DFT results

r²SCAN+rVV10 run on HfPtSi2 (Pmn21), -3.6% biaxial strain in the (001) plane finished: average DOS within approximately ±0.2 eV of the Fermi level = 0.309 states/eV per atom
DFT (PBE) run on ordered Mg0.2Zn0.8S (R3m), (0001) biaxial strain, ε = +0.5% finished: V/N = 21 Å³/atom
DFT-LDA run on rock-salt strontium monoselenide, (001) biaxial strain, ε = +3% finished: total (electronic + ionic) dielectric constant = 13; vs experiment: unstrained SrSe (Fm-3m): static permittivity = 8.5
PBE+D3(BJ) run on HfSSe (P3m1) finished: V/N = 23 Å³/atom
PBE+D3(BJ) run on ScVSe2Te2 (P-6m2) finished: V/N = 23 Å³/atom
r2SCAN meta-GGA run on cubic vanadium monocarbide (remark: without LO-TO splitting) finished: highest Γ-point phonon frequency = 535 cm-1
GW (G₀W₀@PBE) run on HfSiO4 (hafnium orthosilicate) (Cmmm) finished: theoretical lowest direct bandgap = 3.767 eV
r2SCAN meta-GGA run on Li2MnTiF8 (I-4) finished: magnetic moment = 0.4 μ_B/atom
DFT (PBE) run on AlBN2 (R3m) finished: V/N = 8 Å³/atom
DFT (PBEsol) run on Be4TiV (F-43m), (110) biaxial strain, ε = +2.4% finished: average DOS within approximately ±0.2 eV of the Fermi level = 0.728 states/eV per atom, spin polarization ratio near the Fermi energy = -45.40 %, highest spin moment of any atom = 1.382 μB, ⟨σ∥⟩ (tension positive) = 7.054 GPa
PW91 run on ZrCuSi2 (P4/nmm), -3% biaxial strain in the (001) plane finished: average DOS within approximately ±0.2 eV of the Fermi level = 0.347 states/eV per atom
DFT (PBEsol) run on BaCu2S3 (Cmcm), in the BaFe2S3 lattice finished: avg. NN distance rNN = 2.382 angstrom, avg. NN distance at the Cu site (4 neighbors) = 2.250 angstrom
WC run on cubic lithium sulphide, (001) biaxial strain, ε = +2% finished: V/N = 16 Å³/atom; vs experiment: unstrained Li2S (Fm-3m): volume = 15.62 Å³/atom (diffraction)
rev-vdW-DF2 run on 1T-tin(IV) selenide (P-3m1), ε_[1-100] = -2%, uniaxial finished: E_strain = 2.823 meV per atom, uniaxial stress (+ tensile, − compressive) = -1.687 GPa
MEAM (force field) run on Pt7Ni (P2/m), +1% biaxial strain in the (001) plane finished: E_strain = 3.044 meV per atom, ⟨σ∥⟩ (tension positive) = 3.265 GPa
r2SCAN meta-GGA run on Ta3Nb4VN8 (Cm), +2.4% biaxial strain in the (001) plane, other dimensions held finished: average DOS within approximately ±0.4 eV of the Fermi level = 0.107 states/eV per atom, E_strain = 29.91 meV per atom, ⟨σ∥⟩ (tension positive) = 17.71 GPa
r2SCAN meta-GGA run on AlSnTe2 (P4/mmm) finished: average DOS within approximately ±0.2 eV of the Fermi level = 0.385 states/eV per atom, average Fermi velocity = 6.435 10⁵ m/s
DFT (PBEsol) run on Ti3Mn3InSb (Amm2), (001) biaxial strain, ε = +0.8% (remark: doubtful) finished: average DOS within approximately ±0.2 eV of the Fermi level = 0.842 states/eV per atom, spin polarization ratio near the Fermi energy = -14.65 %, highest spin moment of any atom = 2.473 μB, E_strain = 1.080 meV per atom, ⟨σ∥⟩ (tension positive) = 1.661 GPa
DFT (PBEsol) run on ZnCdV2O7 (C2), C2 site ordering, fraction of unlike pairs = 33% finished: V/N = 13 Å³/atom
PW91 run on Ni3Fe (Pmmn), +3% shear strain between [100] and [001] finished: average DOS within approximately ±0.2 eV of the Fermi level = 0.849 states/eV per atom, spin polarization ratio near the Fermi energy = -62.51 %, highest spin moment of any atom = 2.736 μB; vs experiment: unstrained Fe0.25Ni0.75 (Pm-3m): ordered moment = 3.1 μB (single crystal, for Fe, 300 K, atomically ordered, neutron scattering)
DFT (PBEsol) run on RuRhCo6 (Pmm2) finished: theoretical Eg = 0.0 eV
DFT (PBEsol) run on Mg2PdZn (P4/mmm) finished: V/N = 16 Å³/atom
DFT (PBEsol) run on ordered Si2.5Ge0.5C2 (P3m1) finished: formation energy from the elements = 0.0 eV per atom
r²SCANh run on ordered Zr0.25Ti0.75O2 (C222) finished: theoretical lowest direct bandgap = 3.460 eV
PET-MAD-S 1.6 (machine-learned potential) run on In2GaSb3N6 (Cm) finished: lowest optical-branch frequency at the BZ center (negative for an imaginary mode) = 52.50 cm-1
SevenNet-l3i5+D3(BJ) (machine-learned potential) run on ZrGeSi2O8 (Imm2) finished: V/N = 10 Å³/atom
DFT (PBE) run on ω-titanium, (10-10) biaxial strain, ε = +3% finished: lowest optical-branch frequency at the BZ center (negative for an imaginary mode) = 117.6 cm-1
CHGNet 0.3.0+D3(BJ) (machine-learned potential) run on ZnCd3Se4 (I-42m), -0.8% uniaxial strain along [110] finished: E_strain = 0.119 meV per atom, uniaxial stress (+ tensile, − compressive) = -0.182 GPa
DFT (PBEsol) run on ordered TiS0.5Se1.5, freestanding sheet, uniaxial strain εyy = +0.75%, y in-plane and ⊥ shortest lattice vector (remark: doubtful) finished: average DOS within approximately ±0.2 eV of the Fermi level = 0.234 states/eV per atom
SCAN run on HfWO5 (C2), (100) biaxial strain, ε = +3.6% (remark: doubtful) finished: harmonic average of the effective mass of holes over crystal directions = 3.264 mₑ
DFT (PBE) run on LiCr2InF8 (I422), +2.4% biaxial strain in the (001) plane, other dimensions held finished: magnetic moment = 0.7 μ_B/atom
DFT (PBE) run on BaFeSTe (Pmm2) (remark: doubtful: it includes the strain energy of another functional's geometry) finished: formation energy from the elements = -0.8 eV per atom